## Au2CaGaGe (I4mm), using the CaRh2GaGe cell parameters
DFT (PBEsol) results
density of states within about 0.2 eV of the Fermi energy: 0.405 states/eV per atom
directionally averaged bare plasma frequency: 5.838 eV
unscreened plasma energy in the basal plane: 5.642 eV
Drude plasma energy ħω_p along the c axis: 6.210 eV
orientation-averaged ρλ product: 11.90 10⁻¹⁶ Ω m²
basal-plane ρλ: 12.30 10⁻¹⁶ Ω m²

## BiNa2O6Ta (R3)
DFT (PBEsol) results
atomic volume: 12.5 Å^3/atom

## ordered ZnS0.4Se0.6 (I-4m2)
DFT (PBEsol) results
atomic volume: 21.1 Å^3/atom

## CuGe2NZr (P4/mmm)
DFT (PBEsol) results
lowest optical-branch frequency at the BZ center (negative for an imaginary mode): -277.9 cm⁻¹

## F4InY (C2/c)
PET-MAD-S 1.6 (machine-learned potential) results
K0: 17 GPa

## LiZnN (lithium zinc nitride) (F-43m), ε_[111] = -1%, uniaxial
DFT (LDA) results
computed min. direct gap: 0.765 eV
experiment: unstrained LiZnN (F-43m): band gap 1.98 eV (photoacoustic spectroscopy)

## ordered ZnSe0.75Te0.25 (Cm)
DFT (LDA) results
atomic volume: 22.7 Å^3/atom

## CuCd2AlSe4 (I-42m), on the lattice of CuZn2AlSe4
optB88-vdW results
computed band gap Eg: 1.25 eV

## Ba2CuNiO4 (C2/m), biaxially strained by -3% in the (001) plane
DFT (r2SCAN) results
largest single-site spin moment (m_max): 0.560 Bohr magnetons
ΔE vs. the undeformed cell: 18.87 meV atom⁻¹
half-trace of the in-plane stress tensor (compression negative): -6.676 GPa

## ordered Mg0.5Zn0.5PbBr4 (C2/m), ε_[010] = -3%, uniaxial
PET-MAD-S 1.6+D3(BJ) (machine-learned potential) results
atomic volume: 29.9 Å^3/atom

## ordered In0.8Ga0.2P0.4Sb0.6 (R3m)
B3PW91 results
computed min. direct gap: 0.220 eV

## cubic titanium disulphide, (110) biaxial strain, ε∥ = -2.25%, ε⊥ = 0
PET-MAD-S 1.6+D3(BJ) (machine-learned potential) results
ΔE vs. the undeformed cell: 8.736 meV atom⁻¹
half-trace of the in-plane stress tensor (compression negative): -3.397 GPa